Computed values

[PBEsol] Ta₃W₈N₁₈ (tantalum tungsten nitride) (Amm2, orthorhombic): volume = 10.6 Å³/atom
[r2SCAN+rVV10] CsAlWSi₂N₅ (P1, triclinic): volume = 21.4 Å³/atom
[r²SCAN] Pt₂ZnAl₂Si (platinum zinc aluminum silicide) (P4̄m2, tetragonal): volume = 16.7 Å³/atom
[r²SCAN] Y₃InSe₆ (yttrium indium selenide) (Pnnm, orthorhombic): volume = 24.5 Å³/atom
[HSE06] Mg₁₃Zn₄O₁₇ (magnesium zinc oxide) (I4/m, tetragonal): volume = 9.4 Å³/atom
[r2SCAN+rVV10] BiZn₇O₃F₁₃ (P2₁/m, monoclinic): volume = 11.7 Å³/atom
[r²SCAN] ZrTa₂C (zirconium tantalum carbide) (Cmmm, orthorhombic): volume = 16.3 Å³/atom
[r²SCAN] Sc₂O₃ (scandium oxide) (Pnma, orthorhombic), spin-restricted: volume = 11.2 Å³/atom; vs measured: Sc2O3 (Ia-3): volume = 11.80 Å³/atom (diffraction)
[r²SCAN] intermetallic Au₂Cd₃ (P3̄m1, trigonal): volume = 21.2 Å³/atom
[r2SCAN+rVV10] KTl₃V₂Sb₂O₁₂ (Pm, monoclinic): volume = 16.6 Å³/atom
[r²SCAN] Sr₂Zr₁₀Bi₂N₅ (strontium zirconium bismuth nitride) (I4̄m2, tetragonal): volume = 19.9 Å³/atom
[r2SCAN+rVV10] Ba₂CdTeO₆ (I4/m, tetragonal): volume = 14.5 Å³/atom